[PBEsol] L12 FePd₃ (Pm-3m): calculated band gap = 0.00 eV; vs experiment: band gap 0 eV (a metal, no gap)
[HSEsol] orthorhombic CaCl2 (Pnnm): calculated band gap = 7.00 eV; vs experiment: band gap 10.5 eV (single crystal, XPS and quantum yield)
[PBE] PbSnO₂, isolated sheet, +2% in-plane uniaxial strain perpendicular to the shortest lattice vector: calculated band gap = 2.40 eV
[vdW-DF-C09] trigonal InAl₂NP₂ (P3m1): calculated band gap = 0.00 eV
[LDA] WSeS (P-6m2), +2.4% biaxial strain in the (0001) plane: calculated band gap = 0.41 eV; vs experiment: WSeS (P3m1): optical gap 1.84 eV (film, 1 layer, photoluminescence band centre)
[LDA] hexagonal LuCo₄B (P6/mmm), lattice fixed to that of YCo₄B: calculated band gap = 0.00 eV
[HSE06@PBE] monoclinic ordered Ba₀.₅Ca₀.₅ZrO₃ (Pm): calculated band gap = 5.03 eV
[GLLB-SC] orthorhombic aluminum tantalate (Cmmm), -1% biaxial strain parallel to (100): calculated band gap = 4.03 eV